First-principles data

As measured, SiO2 (P3121) at ambient pressure has a volume of 12.56 Å³/atom (diffraction). We ran PBE+D3(BJ) on silica in Ibam, no. 72 (at 8 gigapascals) and found that its V/N is 10.5 Å³ per atom.

We ran LDA on the barium copper phosphide BaCuP in P63/mmc, no. 194 (+1% strain applied along the [0001] axis) and found that its V/N is 22.2 Å³ per atom.

When MgBr2 in P63/mmc is calculated with GGA-PBEsol, the V/N is 31.0 Å³ per atom.

When Ta2Nb4AsP5 in Cm, no. 8 (-2% strain applied along the [010] axis) is calculated with PET-MAD-S 1.6 (machine-learned potential), the V/N is 16.0 Å³ per atom.